{"formula": "RuCo2Ni2Si10", "sg": "I4/mmm, no. 139", "case": "Sn replacing Si (next to 2 Co, 2 Ni and 6 Si), x_Sn = 10%", "xc": "r2SCAN", "lattice constant a [Å]": 3.872, "c [Å]": 27.65, "mean dopant–neighbour distance over the 10 closest atoms [Å]": 2.663, "volume change per atom [%]": 5.480}
{"formula": "IrZn8", "case": "(100) film, about 8 Å thick ({110} on the underlying cubic axes)", "xc": "HISS+SOC", "calculated energy gap [eV]": 0.0}
{"formula": "Pb3Sn2HgTe6", "sg": "Pm, no. 6", "case": "Bi replacing Pb (site 2 of 3), 1 in every 6 substituted", "xc": "TASK", "density of states N(E) averaged over approximately E_F ± 0.4 eV [states/eV per atom]": 0.182}
{"formula": "ScPt5Si", "sg": "P4/mmm, no. 123", "xc": "r2SCAN", "lattice constant a [Å]": 3.954, "c [Å]": 7.028}
{"formula": "rhombohedral Ba2BiTaO6", "case": "Rh replacing Ta, 1 in every 4 substituted", "xc": "PBEsol", "calculated widest band gap in the vicinity of the Fermi level [eV]": 1.097, "calculated E_gap (HOMO-LUMO) [eV]": 0.000, "experiment": "Ba2BiTaO6 (R-3): band gap = 3.2 eV (film, 40 nm, optical absorption)"}
{"formula": "Ba5Ga2Sb", "sg": "Fmmm, no. 69", "case": "neutral Ba monovacancy (site 1 of 3), 32 atoms per supercell, pure elements as reference", "xc": "PET-MAD-S 1.6 (machine-learned potential)", "remark": "doubtful: it relaxed to a cell whose proportions differ from the given one's by over 8%", "formation energy E_f [eV]": 0.5}
{"formula": "CeRu2P2", "sg": "I4/mmm, no. 139", "case": "(100) surface, 8.0 Å thick layer", "xc": "r2SCAN", "avg. NN distance r_NN [Å]": 2.420, "slab thickness d between the centres of the outermost atoms [Å]": 6.825, "separation of the closest pair of atoms [Å]": 2.271}
{"formula": "Pb5CdS6", "sg": "P-3m1, no. 164", "xc": "PET-MAD-S 1.6 (machine-learned potential)", "formation energy [eV atom⁻¹]": -0.7}
{"formula": "YScAs", "sg": "P4/nmm, no. 129", "case": "(100) surface, 8.1 Å thick layer", "xc": "PBEsol", "density of states N(E) averaged over approximately E_F ± 0.2 eV [states/eV per atom]": 1.107}
{"formula": "LaPtGe2", "sg": "Cmcm, no. 63", "xc": "PBEsol", "formation energy [eV atom⁻¹]": -1.0}
{"formula": "LiBC", "sg": "P63/mmc, no. 194", "case": "(11-20) surface, 4.1 Å thick layer", "xc": "r2SCAN", "avg. NN distance r_NN [Å]": 1.685, "slab thickness d between the centres of the outermost atoms [Å]": 3.646, "separation of the closest pair of atoms [Å]": 1.405}
{"formula": "PtCu4Ga", "sg": "P-3m1", "case": "(10-10) surface, 7.2 Å film", "xc": "AM05", "density of states N(E) averaged over approximately E_F ± 0.2 eV [states/eV per atom]": 0.382}